{"compound": "β-CuPd", "system": "Pt dopant on a Cu site, 12.5% Pt-doped", "method": "r2SCAN+SOC", "density of states within about 0.4 eV of the Fermi energy [states/eV per atom]": 0.723}
{"compound": "Ni5S5O3", "space_group": "Cm", "method": "DFT (r2SCAN)", "density of states within about 0.4 eV of the Fermi energy [states/eV per atom]": 0.554}
{"compound": "LaZnGa3", "space_group": "P-1", "system": "neutral Zn vacancy, 30-atom cell", "method": "AM05", "density of states within about 0.4 eV of the Fermi energy [states/eV per atom]": 0.331}
{"compound": "In5AlN2As4", "space_group": "P3m1", "system": "Si substituting for As (site 1 of 4), 1 in 12", "method": "r2SCAN+rVV10", "density of states within about 0.4 eV of the Fermi energy [states/eV per atom]": 0.117}
{"compound": "FeIr2Rh", "space_group": "Pmm2", "system": "neutral Ir vacancy (next to 4 Fe, 6 Ir and 2 Rh), 32-atom cell", "method": "DFT (PBEsol)", "remark": "not the ground state", "density of states within about 0.4 eV of the Fermi energy [states/eV per atom]": 1.164, "spin polarisation in the vicinity of the Fermi level [%]": -5.15, "total magnetization of the cell [μB]": 19.65, "largest on-site spin moment [μB]": 2.605}
{"compound": "Co7Ge3Si3Ti4", "space_group": "#160", "system": "Au dopant on a Co site (12-fold site), 1 out of 14", "method": "DFT-LDA", "density of states within about 0.4 eV of the Fermi energy [states/eV per atom]": 0.831}
{"compound": "TaNbPd4", "space_group": "Cmmm", "method": "DFT (r2SCAN)", "density of states within about 0.4 eV of the Fermi energy [states/eV per atom]": 0.536, "G_VRH [GPa]": 57.05, "Young's modulus (Voigt–Reuss–Hill average) [GPa]": 157.3, "formation energy referenced to the I4/mmm phases of TaPd2 and NbPd2 [meV/atom]": -0.094, "ν_H": 0.379, "longitudinal wave velocity of the polycrystalline aggregate [km s⁻¹]": 4.894}
{"compound": "La8SnBi4Te3", "space_group": "R-3m", "system": "Sb substituting for Bi (site 1 of 2), 1 in 8", "method": "hybrid DFT (HSE06)", "density of states within about 0.4 eV of the Fermi energy [states/eV per atom]": 0.266}
{"compound": "AlCu14Sn", "space_group": "#38", "method": "DFT (r2SCAN)", "density of states within about 0.4 eV of the Fermi energy [states/eV per atom]": 0.289}
{"compound": "3R-silver nickel oxide", "method": "EV93", "density of states within about 0.4 eV of the Fermi energy [states/eV per atom]": 0.454, "spin polarisation in the vicinity of the Fermi level [%]": 87.80, "largest on-site spin moment [μB]": 0.823, "experimental value": "AgNiO2 (2H delafossite, charge-ordered tripled cell, P6322): ordered moment 1.552 μB (for Ni, 4 K, neutron powder diffraction)"}
{"compound": "CuO6PoRa2", "space_group": "#225", "system": "Se dopant on a Po site, 1 out of 4", "method": "DFT (r2SCAN)", "density of states within about 0.4 eV of the Fermi energy [states/eV per atom]": 0.496}
{"compound": "L12 TaCo3", "space_group": "Pm-3m", "system": "Sb substituting for Ta, 1 in 8", "method": "optB86b-vdW", "density of states within about 0.4 eV of the Fermi energy [states/eV per atom]": 1.112}
{"compound": "dihafnium silicide", "space_group": "#140", "system": "Nb dopant on a Hf site, 25% Nb-doped", "method": "AM05", "density of states within about 0.4 eV of the Fermi energy [states/eV per atom]": 0.457}
{"compound": "O9ScSr3Ta2", "space_group": "#164", "system": "neutral Sc-on-Sr antisite defect (site 2 of 2), simulation box of 30 atoms", "method": "r2SCAN+SOC", "density of states within about 0.4 eV of the Fermi energy [states/eV per atom]": 0.171}
{"compound": "CrV5W2", "space_group": "#139", "method": "DFT (r2SCAN)", "density of states within about 0.4 eV of the Fermi energy [states/eV per atom]": 1.103}
{"compound": "ZrTaIr2", "space_group": "P4/mmm", "system": "Au substituting for Ir, 1 in 16", "method": "hybrid DFT (HSE06)", "remark": "doubtful: this method may have relaxed the cell to another structure than the given one", "density of states within about 0.4 eV of the Fermi energy [states/eV per atom]": 0.435}
{"compound": "AuCu2In", "space_group": "#119", "method": "DFT (r2SCAN)", "density of states within about 0.4 eV of the Fermi energy [states/eV per atom]": 0.279}
{"compound": "HfPt4Se10", "space_group": "P-3m1", "system": "neutral Hf-on-Pt antisite (site 1 of 2), 45-atom cell", "method": "rev-vdW-DF2", "density of states within about 0.4 eV of the Fermi energy [states/eV per atom]": 0.227}
{"compound": "Hf3Ir12Ti", "space_group": "#123", "system": "neutral C at an interstitial site, simulation box of 32 atoms", "method": "r2SCAN+SOC", "density of states within about 0.4 eV of the Fermi energy [states/eV per atom]": 0.531}
{"compound": "In3PSb2", "space_group": "#164", "system": "Si dopant on a P site, 1 out of 4", "method": "DFT (PBEsol)", "density of states within about 0.4 eV of the Fermi energy [states/eV per atom]": 0.501}
{"compound": "ruthenium tribromide", "space_group": "#193", "system": "neutral Br-site vacancy, simulation box of 24 atoms", "method": "rVV10", "density of states within about 0.4 eV of the Fermi energy [states/eV per atom]": 0.833}
{"compound": "Ag2AlCu4", "space_group": "#160", "system": "Ni dopant on a Cu site (site 3 of 4), 25% Ni-doped", "method": "DFT (PBEsol)", "density of states within about 0.4 eV of the Fermi energy [states/eV per atom]": 0.529, "spin polarisation in the vicinity of the Fermi level [%]": -11.07}
{"compound": "dicalcium cuprate", "space_group": "#71", "method": "PBEsol+U", "density of states within about 0.4 eV of the Fermi energy [states/eV per atom]": 0.126}
{"compound": "uranium nitride chloride", "space_group": "#129", "method": "DFT (r2SCAN)", "remark": "doubtful", "density of states within about 0.4 eV of the Fermi energy [states/eV per atom]": 0.654, "spin polarisation in the vicinity of the Fermi level [%]": 99.91}